First-principles data

Compound  Space group  System  observed  Functional  Remark  Result
Bi2 O2 S3 Sr2  #12  (010) facet, 7.9 Å thin film  -  DFT-HSE06  -  calculated smallest direct gap 2.981 eV
K2 Pt1  #225  (110) facet, 10.6 Å thin film  -  vdW-DF3-opt1  doubtful: it includes the strain energy of another functional's geometry  E_surf 0.31 J/m2
Ca1 Mg1 N3 Ta1  #11  neutral hydrogen in an interstitial position, 24-atom simulation cell  -  DFT-r2SCAN  -  displacement d_max of the most displaced host atom 0.248 Å
Au1 La1 S1 Sr1 Te2  #63  neutral sulfur-site vacancy, 36-atom simulation cell, with respect to the elemental phases  -  DFT-HSE06  doubtful: it includes the strain energy of another functional's geometry  formation energy E_f 2.39 eV
Bi2 O6 Sr1  #162  -  optical gap = 2.0 eV (diffuse reflectance)  DFT-HSE06  -  calculated largest Eg near the Fermi energy 2.701 eV; calculated energy of the lowest unoccupied state relative to the highest occupied state 2.701 eV
Cu5 Pt3  #166  neutral platinum-on-copper antisite (site 1 of 3), 32-atom cell, Cu-rich growth conditions  -  DFT-r2SCAN  -  formation energy E_f 0.44 eV
Ca4Pd3Sb8  P-4m2  Cd substituting for Pd (site 2 of 3), 1 in 6  -  DFT-r2SCAN  -  mean density of states in a window of roughly ±0.4 eV centred on EF 0.599 states/eV per atom
Co3 Fe1 Mn1 Ni1 Pd2  #12  -  -  DFT-HSE06  -  magnetization M 1.87 μB/atom
As1 Rh1 S1  #31  (100) facet, 9.1 Å thin film  bulk As1 Rh1 S1 (phase not stated): band gap = 1.2 eV  DFT (LDA)  -  calculated band-gap energy 0.00 eV
spinel cadmium indium selenide  #227  neutral cadmium-on-indium antisite, 28-atom simulation cell  -  DFT-r2SCAN  -  mean outward NN displacement Δr around the defect 0.030 Å; displacement d_max of the most displaced host atom 0.034 Å
C2 N2 Nb3 Ti1  #139  (100) facet, 8.8 Å thin film  -  DFT-r2SCAN  -  mean density of states in a window of roughly ±0.2 eV centred on EF 0.495 states/eV per atom
h-tungsten trioxide  #191  manganese atom occupying a tungsten lattice site, doped with 11.1% manganese  WO3 (hexagonal, P6/mmm): band gap = 2.74 eV (nanostructure, UV-vis diffuse reflectance)  HISS  doubtful  calculated largest Eg near the Fermi energy 1.394 eV